{"formula": "1T-hafnium disulfide", "sg": "P3̄m1, #164", "case": "isolated sheet, 3-layer", "xc": "LDA", "ionization potential (IP) [eV]": 6.36}
{"formula": "Ga2AlP3", "sg": "I-4m2", "case": "neutral O interstitial, 30-atom cell, from the pure elements", "xc": "vdW-DF-C09", "remark": "doubtful: it includes the strain energy of another functional's geometry", "formation enthalpy [eV]": -1.70}
{"formula": "NbMoSe₄", "sg": "Cm, #8", "case": "neutral niobium-site vacancy, periodic cell with 36 atoms", "xc": "PBE+D3(BJ)", "electronic density of states near the Fermi level (within about 0.4 eV) [states/eV per atom]": 0.531}
{"formula": "TaAs₂ (tantalum diarsenide)", "sg": "C2/m, #12", "case": "(100) face, t_film = 8.1 Å", "xc": "PW91", "remark": "doubtful: it includes the strain energy of another functional's geometry", "E_surf [J/m²]": 1.45}
{"formula": "(100)-oriented MnVO₄ surface", "sg": "Pmn2₁, #31", "case": "t_film = 7.2 Å", "xc": "WC", "theoretical energy band gap [eV]": 0.00}
{"formula": "VHfS₄", "sg": "P2/m, #10", "xc": "HSE", "largest on-site spin moment [μB]": 1.007}
{"formula": "TiP-type zirconium monoarsenide", "sg": "P6₃/mmc, #194", "xc": "LDA", "electronic density of states near the Fermi level (within about 0.2 eV) [states/eV per atom]": 0.305}
{"formula": "Hg5S3Se2", "sg": "R3m", "case": "(11-20) surface, 8.5 Å film", "xc": "GGA-PBEsol", "ionization potential (IP) [eV]": 5.46}
{"formula": "ordered Ge₁.₅Si₁.₅N₄", "sg": "Cc, #9", "case": "neutral antisite silicon on the germanium sublattice (site 2 of 3), vs. pure elements, 28 atoms/cell", "xc": "PBE+D3(BJ)", "remark": "doubtful: it includes the strain energy of another functional's geometry", "formation enthalpy [eV]": -2.29}
{"formula": "Pb₆SSe₅", "sg": "C2/m, #12", "xc": "MACE-MPA-0 (machine-learned potential)", "remark": "without LO-TO splitting", "ω_max(Γ) [1/cm]": 165}
{"formula": "ordered Hf₀.₄Zr₀.₆N", "sg": "C2/m, #12", "xc": "r²SCAN", "electronic density of states near the Fermi level (within about 0.4 eV) [states/eV per atom]": 0.318}
{"formula": "KAuO₂ (potassium aurate)", "sg": "P2₁/c, #14", "xc": "GGA-PBE", "V/N [Å³/atom]": 16.5, "lab value": "KAuO2 (Pmmm): volume 15.75 Å³/atom (diffraction)"}
{"formula": "CuPt-ordered InGaSb2", "sg": "R3m", "case": "(11-20) surface, 6.8 Å film", "xc": "r²SCAN", "E_surf [J/m²]": 0.49}
{"formula": "Ta₂W₃C₂N₃", "sg": "P3m1, #156", "case": "hydrogen substitutional on nitrogen (site 1 of 3), dopant: H, 16.7%", "xc": "PW91", "electronic density of states near the Fermi level (within about 0.4 eV) [states/eV per atom]": 0.208}
{"formula": "WMoS₃Se", "sg": "Pm, #6", "case": "isolated sheet, 1 monolayer", "xc": "GLLB-SC", "electron band mass [m₀]": 0.45}
{"formula": "Sb4S3Se3", "sg": "Pmc21", "case": "Te substituting for Se (5-fold site), 1 in 12", "xc": "PBE+D3(BJ)", "unit cell dimension a [Å]": 3.927, "unit cell dimension b [Å]": 11.17, "c [Å]": 11.33, "mean dopant–neighbour distance over the 5 closest atoms [Å]": 3.084, "relative variation of the volume per atom [%]": 0.822}
{"formula": "Al4Ga2PAs2Sb3", "sg": "Pm", "xc": "TPSS", "remark": "doubtful: it includes the strain energy of another functional's geometry", "mixing enthalpy with respect to Pm Ga₆PAs₂Sb₃ and Pm Al₆PAs₂Sb₃ [meV/atom]": 8.602}
{"formula": "(112̄0)-oriented CoAg surface", "sg": "R3̄m, #166", "case": "t_film = 8.0 Å", "xc": "GGA-PBE", "electronic density of states near the Fermi level (within about 0.2 eV) [states/eV per atom]": 1.102, "DOS spin polarization near EF [%]": -68.30, "largest on-site spin moment [μB]": 1.872}
{"formula": "ordered W₀.₅Mo₀.₅S₂", "sg": "Pm, #6", "case": "isolated sheet, 2-layer", "xc": "PBE+D3(BJ)", "remark": "doubtful", "electron affinity (EA) [eV]": 4.16}
{"formula": "Sn₂Ge₃SiN₈", "sg": "C2, #5", "case": "neutral antisite silicon on the germanium sublattice (site 2 of 2), periodic cell with 28 atoms", "xc": "GGA-PBE", "theoretical maximum gap around the Fermi energy [eV]": 1.085, "theoretical energy gap between occupied and unoccupied states [eV]": 1.085}
{"formula": "(010)-oriented PdIn₂ surface", "sg": "I4/mmm, #139", "case": "t_film = 3.7 Å", "xc": "GGA-PBEsol", "electronic density of states near the Fermi level (within about 0.2 eV) [states/eV per atom]": 0.508}
{"formula": "(0001)-oriented C40 tantalum disilicide surface", "case": "t_film = 10.9 Å", "xc": "GGA-PBEsol", "E_surf [J/m²]": 2.62}
{"formula": "LiMoC₂", "sg": "R3̄m, #166", "case": "bismuth substitutional on molybdenum, 1 in every 7 substituted", "xc": "r²SCAN", "mean dopant–neighbour distance over the 6 closest atoms [Å]": 2.377}
{"formula": "HgZn₄As₃", "sg": "P4/mmm, #123", "case": "neutral mercury self-interstitial, vs. pure elements, 32 atoms/cell", "xc": "r2SCAN+rVV10", "remark": "doubtful: it includes the strain energy of another functional's geometry", "formation enthalpy [eV]": 2.43}
{"formula": "TiO2", "sg": "P3121", "case": "(10-11) surface, 3.9 Å film", "xc": "r²SCAN", "height difference between the highest and lowest nuclei in the film [Å]": 2.000}
{"formula": "Sc₃InGa₂Al₂O₁₂", "sg": "R3, #146", "xc": "GGA-PBE", "remark": "doubtful", "directionally averaged hole effective mass (harmonic mean) [m₀]": 2.616}
{"formula": "Zr₂SnGeO₈", "sg": "I4̄2m, #121", "xc": "LDA", "V/N [Å³/atom]": 10.6}
{"formula": "(100)-oriented Sc₂In₂AlN₅ surface", "sg": "C2/m, #12", "case": "t_film = 9.1 Å", "xc": "MACE-MPA-0 (machine-learned potential)", "E_surf [J/m²]": 1.86}
{"formula": "ZnSnO3", "sg": "R32", "case": "N substituting for O (site 2 of 2), 1 in 24", "xc": "GGA-PBE", "remark": "doubtful", "largest on-site spin moment [μB]": 0.474}
{"formula": "(010)-oriented Ga₃NPAs surface", "sg": "Cm, #8", "case": "t_film = 7.3 Å", "xc": "r2SCAN+D3(BJ)", "remark": "doubtful: it includes the strain energy of another functional's geometry", "E_surf [J/m²]": 0.91}
{"formula": "Na₆MnTe₄", "sg": "P6₃mc, #186", "xc": "GGA-PBEsol", "unit cell dimension a [Å]": 9.977, "c [Å]": 7.578, "lab value": "a = 10.14, c = 7.748 Å (diffraction)"}
{"formula": "TlTaS3", "sg": "Pnma", "case": "(010) surface, 3.5 Å film", "xc": "HSE06@PBE", "ionization potential (IP) [eV]": 6.91}